When β-silicon nitride (P6₃/m) is calculated with HSEsol, the computed minimum direct band gap is 5.866 eV. Experimentally, Si3N4 (γ, spinel, Fd-3m) has a band gap of 5.05 eV.
When the (001) surface of CoIr2 (C2/c) (10.8 Å film) is calculated with DFT-r2SCAN (remark: doubtful), the work function φ is 5.28 eV.
We ran PET-OMAD-S (machine-learned potential) on NaW₇ (P4̄m2) and found that its V/N is 16.0 Å3/atom.
When zinc substituting for boron in w-BN (1 of 24 replaced) is calculated with HSEsol (remark: doubtful), the net μ_spin per cell is 0.250 μ_B and the maximum atom-resolved spin moment is 0.034 μ_B.
When an antimony-for-bismuth substitution (SbBi) in potassium hexafluorobismuthate (P4₂/mcm) (1 in every 4 substituted) is calculated with HSE06@PBE, the computed largest gap near EF is 5.282 eV and the computed HOMO-LUMO gap is 5.282 eV.
We ran DFT-r2SCAN on a (101̄1)-oriented OsPt₄ surface (R3̄m) (t_film = 7.1 Å) and found that its work function φ is 5.57 eV.
When a (112̄0)-oriented WC-type molybdenum mononitride surface (P6̄m2) (t_film = 7.1 Å) is calculated with DFT-PBEsol, the work function φ is 4.39 eV. Measurements on MoN (phase not stated) find a work function of 5.33 eV (capacitor top electrode material).
When a (001)-oriented zirconium titanate surface (P2/c) (t_film = 5.2 Å) is calculated with HSEsol, the computed minimum direct band gap is 4.665 eV. Experiment gives bulk ZrTiO4 (alloy, Pbcn) a band gap of 3.65 eV (diffuse reflectance at room temperature).
When neutral antisite molybdenum on the tungsten sublattice (MoW) in WMoN₂ (P3m1) (36-atom supercell at +1% equibiaxial strain parallel to (0001), pure elements as reservoirs) is calculated with PET-OMAD-S (machine-learned potential), the formation energy is -0.45 eV.
When Al₄Co₃Ru (Im3̄m) is calculated with RPBE, the N(E) within ~0.4 eV of EF is 0.401 states/eV per atom and the mixing enthalpy with respect to Pm3̄m AlRu and Pm3̄m AlCo is -16.08 meV per atom.
When Ni₂SeTe (R3m) is calculated with optB88-vdW (remark: doubtful: it includes the strain energy of another functional's geometry), the E_form is -0.06 eV/atom.
We ran DFT-PBEsol on a (111)-oriented Al₃Zn surface (Pm3̄m) (t_film = 11.6 Å) (remark: doubtful) and found that its N(E) within ~0.2 eV of EF is 0.445 states/eV per atom.
When Cu substituting for Ni (site 2 of 2) in RuCoNi2Si8 (P2/m) (1 in 4) is calculated with DFT-PBE, the lattice parameter along the a axis is 6.767 Å, the lattice constant b is 3.866 Å, the lattice parameter c is 6.747 Å, the average nearest-neighbor distance at the 8-coordinate dopant site is 2.426 Å and the lattice volume change on a per-atom basis is 1.366 %.
We ran PET-OMat-S (machine-learned potential) on the (010) surface of FeAsS (P21/c) (8.4 Å film) and found that its γ_surf is 1.03 J/m^2.
We ran AM05 on the (100) surface of CuNbO3 (C2/m) (7.6 Å film) and found that its IP is 5.77 eV.
When a neutral gallium interstitial (Gaᵢ) in wurtzite gallium nitride (36-atom cell, Ga-rich growth conditions) is calculated with PET-OMat-S (machine-learned potential), the formation energy is 7.30 eV.
When Föppl-structure lithium peroxide is calculated with PBE+D3(BJ), the directionally averaged hole effective mass (harmonic mean) is 2.658 mₑ.
We ran PBE+D3(BJ) on a strontium-for-potassium substitution (SrK) in RbKCl₂ (P4/mmm) (1 in every 8 substituted) (remark: doubtful: the moment doesn't fit the electron count, so bands are partly filled on this k-mesh) and found that its net μ_spin per cell is 0.673 μ_B and its maximum atom-resolved spin moment is 0.011 μ_B.
We ran PW91 on a sheet of H4FeMnO4 (P2/m) (2 layers) (remark: not the ground state) and found that its total magnetic moment per atom is 0.90 μB per atom.
We ran DFT (LDA) on a (010)-oriented HfTiSi₂ surface (Pmc2₁) (t_film = 10.3 Å) and found that its N(E) within ~0.2 eV of EF is 0.717 states/eV per atom.
We ran rSCAN on a (110)-oriented tantalum arsenide surface (I4₁md) (t_film = 4.9 Å) and found that its work function φ is 4.70 eV.
We ran PBE0@PBE on a (001)-oriented zirconium germanate surface (I4₁/a) (t_film = 5.3 Å) and found that its computed minimum direct band gap is 6.601 eV.
When Pb substituting for In (site 1 of 4) in In (I-43m) (1 in 29) is calculated with DFT-PBE, the lattice parameter along the a axis is 11.75 Å, the average nearest-neighbor distance at the 16-coordinate dopant site is 3.664 Å and the lattice volume change on a per-atom basis is 0.274 %.
We ran MACE-MPA-0 (machine-learned potential) on Cd₂ZnO₃ (C2/m) and found that its Voigt–Reuss–Hill shear modulus is 47.90 GPa, its Young's modulus (Voigt–Reuss–Hill average) is 128.5 GPa, its highest Γ-point phonon frequency of the simulation cell is 430.1 cm^-1, its Poisson's ratio (Voigt–Reuss–Hill average) is 0.341, its longitudinal acoustic velocity (polycrystalline average) is 5.142 km s⁻¹ and its polycrystalline transverse sound velocity is 2.524 km s⁻¹.
When neutral antisite arsenic on the gallium sublattice (AsGa) (next to 3 As and 1 P) in InGa₃P₃As (P3m1) (cell size N_atoms = 32) is calculated with DFT-PBEsol, the computed HOMO-LUMO gap is 0.000 eV.
We ran PET-MAD-S 1.6 (machine-learned potential) on ScInN2 (P3m1) and found that its elastic stiffness constant C44 is 53.78 GPa, its Poisson's ratio (Voigt–Reuss–Hill average) is 0.340, its longitudinal acoustic velocity (polycrystalline average) is 6.131 km s⁻¹, its polycrystalline transverse sound velocity is 3.017 km s⁻¹ and its Debye temperature from elastic constants is 409.3 K.
We ran MACE-MPA-0+D3(BJ) (machine-learned potential) on CuGaPCl (I212121) and found that its E_form is -0.36 eV/atom.
We ran HSE06@PBE on a (001)-oriented monoclinic aluminum niobate surface (C2/m) (t_film = 18.5 Å) and found that its computed band gap is 5.28 eV.
We ran DFT-r2SCAN on neutral antisite copper on the indium sublattice (CuIn) in ScCu₂InO₄ (P3̄m1) (32-atom supercell at -1% equibiaxial strain parallel to (0001), pure elements as reservoirs) (remark: doubtful: it includes the strain energy of another functional's geometry) and found that its formation energy is 2.84 eV.
We ran PET-OMat-S (machine-learned potential) on Nb₂VCN₂ (I4/mmm) and found that its bulk elastic modulus is 262 GPa.
When Ga₆P₅N (P31m) is calculated with WC, the electron band mass is 0.10 mₑ.
When a neutral hydrogen interstitial (Hᵢ) in SiGe (P2₁) (cell size N_atoms = 32) is calculated with DFT (LDA) (remark: doubtful), the net μ_spin per cell is 0.000 μ_B and the maximum atom-resolved spin moment is 0.000 μ_B.